stannite-type Cu<sub>2</sub>ZnGeSe<sub>4</sub>, under 0.5 GPa pressure / LDA / mean atomic volume: 21 Å^3/atom; vs experiment: Cu2ZnGeSe4 (I-42m) at ambient pressure: volume = 21.73 Å³/atom (diffraction)
NiZnC<sub>4</sub>N<sub>4</sub> (space group #132), under 3 GPa pressure / PET-OMat-S (machine-learned potential) / mean atomic volume: 16 Å^3/atom
VPd<sub>6</sub>In (space group #123) / r2SCAN / mean atomic volume: 15 Å^3/atom
CF<sub>5</sub>NS<sub>2</sub> (space group #2), under 3 GPa pressure / HSE06+D3 / mean atomic volume: 13 Å^3/atom; vs experiment: CF5NS2 (P-1) at ambient pressure: volume = 15.72 Å³/atom (diffraction)
CO<sub>2</sub> (space group #225) / TPSS / mean atomic volume: 8 Å^3/atom; vs experiment: CO2 (Pa-3): volume = 14.82 Å³/atom (150 K, diffraction)
CrMnPt<sub>6</sub> (space group #123), biaxially strained by -1% in the (110) plane / r2SCAN / mean atomic volume: 15 Å^3/atom
Mg2HgBN3 (space group I4/mmm) / PET-OMAD-S (machine-learned potential) / mean atomic volume: 12 Å^3/atom
rhombohedral Sb (space group R-3m) / rev-vdW-DF2 / mean atomic volume: 31 Å^3/atom; vs experiment: volume = 30.21 Å³/atom (299 K, diffraction)
BeAs<sub>2</sub> (space group #15), under 8 GPa pressure / revTPSS / mean atomic volume: 17 Å^3/atom
Sb8S9 (space group R-3m), -1.6% uniaxial strain along [1-100] / rev-vdW-DF2 / mean atomic volume: 25 Å^3/atom
NaLiTa<sub>2</sub>O<sub>6</sub> (space group #146), R3 atomic arrangement with 100% mixed pairs / SevenNet-l3i5+D3(BJ) (machine-learned potential) / mean atomic volume: 11 Å^3/atom
In<sub>2</sub>AlGaSe<sub>6</sub> (space group #1), uniaxial [001] strain of +1.5% / PBEsol / mean atomic volume: 27 Å^3/atom
MnRu<sub>2</sub>Zn (space group #166) / r2SCAN / mean atomic volume: 13 Å^3/atom
MgTlAlTe<sub>4</sub> (space group #82) / LDA / mean atomic volume: 32 Å^3/atom
KNaAl<sub>2</sub>Ge<sub>2</sub> (space group #99), under 8 GPa pressure / r2SCAN / mean atomic volume: 20 Å^3/atom
Zn<sub>7</sub>HgSe<sub>7</sub>Te (space group #156) / PET-OMAD-S (machine-learned potential) / mean atomic volume: 24 Å^3/atom
CuHf (space group Pm-3m) / WC / mean atomic volume: 16 Å^3/atom
MgSn<sub>2</sub>As<sub>2</sub> (space group #166) / AM05 / mean atomic volume: 24 Å^3/atom
V2W3O12 (space group Pbcn) / r2SCAN / mean atomic volume: 17 Å^3/atom
RhCo3Ag3Au (space group P-4m2) / MACE-MPA-0 (machine-learned potential) / mean atomic volume: 15 Å^3/atom
V2RuPt3Si4 (space group P-4m2), at 15 GPa / PBEsol / mean atomic volume: 14 Å^3/atom
Sc3Ag3VSe8 (space group R-3m) / r2SCAN / mean atomic volume: 23 Å^3/atom
TaNb<sub>2</sub>Mo<sub>3</sub> (space group #10), biaxially strained by -0.5% in the (001) plane / r2SCAN / mean atomic volume: 17 Å^3/atom
L12 VPt<sub>3</sub>, biaxially strained by +3% in the (001) plane / CHGNet 0.3.0 (machine-learned potential) / mean atomic volume: 15 Å^3/atom; vs experiment: unstrained VPt3 (Pm-3m): volume = 14.49 Å³/atom (diffraction)